At the PET-OMat-S (machine-learned potential) level, hexagonal cadmium selenide (under uniaxial strain of +1% in the [0001] direction) (remark: without LO-TO splitting) shows a highest-frequency Γ mode without LO–TO splitting of 172 cm⁻¹.
At the PBE level, CuAu-I ordered InGaAs₂ (remark: without LO-TO splitting) shows a highest-frequency Γ mode without LO–TO splitting of 229 cm⁻¹.
According to PET-OMat-S (machine-learned potential), CaB₂PtO₆ in R3̄, no. 148 (remark: without LO-TO splitting) has a highest-frequency Γ mode without LO–TO splitting of 1234 cm⁻¹.
At the CHGNet 0.3.0 (machine-learned potential) level, CoZn in P6̄m2, no. 187 (remark: without LO-TO splitting) shows a highest-frequency Γ mode without LO–TO splitting of 254 cm⁻¹.
At the PBEsol level, SrPbF₄ in P4/mmm, no. 123 (remark: without LO-TO splitting) shows a highest-frequency Γ mode without LO–TO splitting of 339 cm⁻¹.
According to PBE, a sheet of InSe (remark: without LO-TO splitting) has a highest-frequency Γ mode without LO–TO splitting of 221 cm⁻¹.
At the PBE level, silver diphosphide (AgP₂) in P2₁/c, no. 14 (applied [001]–[010] shear of +4.5%) (remark: without LO-TO splitting) shows a highest-frequency Γ mode without LO–TO splitting of 454 cm⁻¹.
According to PET-MAD-S 1.6 (machine-learned potential), cubic BaTiO3 in Pm-3m (remark: without LO-TO splitting) has a highest-frequency Γ mode without LO–TO splitting of 459 cm⁻¹. When BaTiO3 (P4mm) is measured, the highest zone-centre phonon is 515 cm⁻¹ (single crystal, Raman).
At the rev-vdW-DF2 level, BaPbPI in Pmm2, no. 25 (remark: without LO-TO splitting) shows a highest-frequency Γ mode without LO–TO splitting of 254 cm⁻¹.
At the PET-OMat-S (machine-learned potential) level, BaEuHf₂O₆ in P4/mmm, no. 123 (remark: without LO-TO splitting) shows a highest-frequency Γ mode without LO–TO splitting of 787 cm⁻¹.
At the PBE+D3(BJ) level, BiSbSe₃ in R3m, no. 160 ((0001) plane strained biaxially by -0.5%) (remark: without LO-TO splitting) shows a highest-frequency Γ mode without LO–TO splitting of 195 cm⁻¹.
At the PBE level, manganese(II) selenide (MnSe) in Fm3̄m, no. 225 (using the MnS cell parameters) (remark: without LO-TO splitting) shows a highest-frequency Γ mode without LO–TO splitting of 226 cm⁻¹.
According to PET-OMat-S (machine-learned potential), tetragonal germania (under uniaxial strain of +1.5% in the [110] direction) (remark: without LO-TO splitting) has a highest-frequency Γ mode without LO–TO splitting of 767 cm⁻¹. Measurements on unstrained GeO2 (rutile-type, P42/mnm) find a highest zone-centre phonon of 873 cm⁻¹ (300 K, micro-Raman spectroscopy).
At the PET-OMat-S (machine-learned potential) level, palladium monosilicide (PdSi) in Pmmn, no. 59 (using the NiSi cell parameters) (remark: without LO-TO splitting) shows a highest-frequency Γ mode without LO–TO splitting of 514 cm⁻¹.
At the SevenNet-0 (machine-learned potential) level, Cr4CN3 in Cmmm (remark: doubtful: it relaxed to a cell whose proportions differ from the given one's by over 8%; without LO-TO splitting) shows a highest-frequency Γ mode without LO–TO splitting of 604 cm⁻¹.
At the PET-OMAD-S (machine-learned potential) level, Ba₂SbI in P4/mmm, no. 123 ((001) plane strained biaxially by +0.8%) (remark: without LO-TO splitting) shows a highest-frequency Γ mode without LO–TO splitting of 111 cm⁻¹.
At the SevenNet-l3i5 (machine-learned potential) level, VFe₃N in Pm3̄m, no. 221 (remark: without LO-TO splitting) shows a highest-frequency Γ mode without LO–TO splitting of 563 cm⁻¹.
At the PBE level, rhombohedral GaLaO₃ in R3̄c, no. 167 (+2.4% (0001) biaxial strain, out-of-plane dimension fixed) (remark: without LO-TO splitting) shows a highest-frequency Γ mode without LO–TO splitting of 601 cm⁻¹.
According to MACE-MPA-0 (machine-learned potential), HfGeSi2O8 in Cmm2 (remark: without LO-TO splitting) has a highest-frequency Γ mode without LO–TO splitting of 894 cm⁻¹.
According to EAM (force field), L10 titanium aluminide (at a pressure of 9 GPa) (remark: without LO-TO splitting) has a highest-frequency Γ mode without LO–TO splitting of 468 cm⁻¹.
At the SevenNet-l3i5 (machine-learned potential) level, LuYTa₂O₈ in C2, no. 5 (remark: without LO-TO splitting) shows a highest-frequency Γ mode without LO–TO splitting of 794 cm⁻¹.
According to PBEsol, CdF2 in P6222 (remark: without LO-TO splitting) has a highest-frequency Γ mode without LO–TO splitting of 546 cm⁻¹. As measured, CdF2 (Fm-3m) has a highest zone-centre phonon of 315 cm⁻¹ (300 K, Raman scattering).
At the PBEsol level, Al₄P₃As in Amm2, no. 38 (under uniaxial strain of -1.2% in the [010] direction) (remark: without LO-TO splitting) shows a highest-frequency Γ mode without LO–TO splitting of 430 cm⁻¹.
At the AM05 level, hcp cadmium metal ((0001) plane strained biaxially by -2%) (remark: without LO-TO splitting) shows a highest-frequency Γ mode without LO–TO splitting of 119 cm⁻¹.
According to PET-OMat-S (machine-learned potential), anti-Ruddlesden-Popper Ca₄Sb₂O (remark: without LO-TO splitting) has a highest-frequency Γ mode without LO–TO splitting of 324 cm⁻¹.
According to PBE, GaAlP2 in P3m1 (remark: without LO-TO splitting) has a highest-frequency Γ mode without LO–TO splitting of 426 cm⁻¹.
According to PET-OMat-S (machine-learned potential), YGaN2 in Pmc21 (remark: without LO-TO splitting) has a highest-frequency Γ mode without LO–TO splitting of 625 cm⁻¹.
According to MACE-MPA-0 (machine-learned potential), iron(II) selenate (FeSeO₄) in Cmcm, no. 63 (remark: not the ground state; doubtful: it relaxed to a cell whose proportions differ from the given one's by over 8%; without LO-TO splitting) has a highest-frequency Γ mode without LO–TO splitting of 790 cm⁻¹.
According to PBE, Al₃PAs₂ in P3m1, no. 156 (remark: without LO-TO splitting) has a highest-frequency Γ mode without LO–TO splitting of 419 cm⁻¹.
At the PET-OMat-S (machine-learned potential) level, Hf7CN6 in R-3m (remark: without LO-TO splitting) shows a highest-frequency Γ mode without LO–TO splitting of 606 cm⁻¹.
According to PBEsol, epsilon-cobalt monosilicide (remark: without LO-TO splitting) has a highest-frequency Γ mode without LO–TO splitting of 440 cm⁻¹. When it is measured, the highest zone-centre phonon is 423.4 cm⁻¹ (B20 cubic, single crystal, 40 K, inelastic neutron scattering).
According to PBEsol, ScInN₂ in P4/mmm, no. 123 (under uniaxial strain of -1.5% in the [001] direction) (remark: without LO-TO splitting) has a highest-frequency Γ mode without LO–TO splitting of 536 cm⁻¹.